1. silicon (Si) (Ia-3, No. 206): PBE (remark: doubtful) elastic Debye temperature 635.7 K; vs measured: Debye temperature 517 K (polycrystal, calorimetric, low-temperature heat capacity)
2. CuAl3 (P4/mmm, No. 123): EAM (force field) elastic Debye temperature 401.7 K
3. In2GaAlN4 (P-42m, No. 111): PBE elastic Debye temperature 497.4 K
4. GaAlP2 (P3m1): LDA elastic Debye temperature 469.0 K
5. WNbO4 (Cmmm, No. 65): PBEsol elastic Debye temperature 578.6 K
6. Mg5Se4Te (I-4m2): LDA elastic Debye temperature 240.5 K
7. BaHgFeAs2 (F222, No. 22): PET-OMat-S (machine-learned potential) elastic Debye temperature 173.3 K
8. NaLiHgTe2 (P-4m2): PBEsol elastic Debye temperature 156.7 K
9. rock-salt HfN (Fm-3m): PBE (remark: doubtful) elastic Debye temperature 491.1 K; vs measured: Debye temperature 421 K (B1, calorimetric, computed per mole of metal atoms only, low-temperature specific heat)
10. Co3Fe (Pm-3m): PBE elastic Debye temperature 471.1 K
11. In2BSb3 (Imm2, No. 44): PET-OMat-S (machine-learned potential) elastic Debye temperature 229.8 K
12. GaAlAsSb (Pmm2, No. 25): PET-OMAD-S (machine-learned potential) elastic Debye temperature 292.5 K
13. ZrWC2 (P-6m2, No. 187): PBEsol elastic Debye temperature 519.4 K
14. TaMoC2 (P4/mmm, No. 123), on the lattice of ZrTaC2: PBEsol elastic Debye temperature 554.6 K
15. TaRhCo2 (P4/mmm): PBEsol elastic Debye temperature 485.5 K
16. GaAlSb2 (P3m1, No. 156): PBE elastic Debye temperature 260.1 K
17. anatase TiO2 (I41/amd): rigid-ion Morse (force field) elastic Debye temperature 673.0 K; vs measured: TiO2 (rutile, P42/mnm): Debye temperature 760 K
18. FeMo (Pm-3m, No. 221): PBE elastic Debye temperature 372.0 K
19. In2Al2P3Sb (Amm2, No. 38): PET-OMat-S (machine-learned potential) elastic Debye temperature 311.6 K
20. BiInGa2O6 (P-3m1, No. 164): LDA elastic Debye temperature 423.2 K
21. Ga6AsSb5 (Cm, No. 8): MACE-MPA-0 (machine-learned potential) elastic Debye temperature 239.0 K
22. face-centered cubic cobalt: PBEsol elastic Debye temperature 526.2 K; vs measured: Debye temperature 410 K (cubic)
23. GaAl4As5 (Cm, No. 8): GFN1-xTB (tight binding) elastic Debye temperature 309.8 K
24. MnFeRh2 (P4/mmm, No. 123): MACE-MPA-0 (machine-learned potential) elastic Debye temperature 364.4 K
25. B3Al5N8 (Pm): SevenNet-0 (machine-learned potential) elastic Debye temperature 913.0 K
26. HfZrN2 (P4/mmm): revPBE elastic Debye temperature 541.7 K
27. Y2ScAlN4 (P2/m, No. 10): r2SCAN elastic Debye temperature 677.6 K
28. CdZnSe2 (P-4m2, No. 115): SevenNet-l3i5+D3(BJ) (machine-learned potential) elastic Debye temperature 186.8 K
29. In3P2As (Imm2, No. 44): PBE elastic Debye temperature 268.7 K
30. rhodium aluminide (RhAl) (P3m1, No. 156): PBE elastic Debye temperature 383.1 K
31. InB4AlSb6 (Cm, No. 8): PET-OMAD-S (machine-learned potential) elastic Debye temperature 305.2 K
32. ScSbO3 (R3m, No. 160): MACE-MPA-0 (machine-learned potential) elastic Debye temperature 375.6 K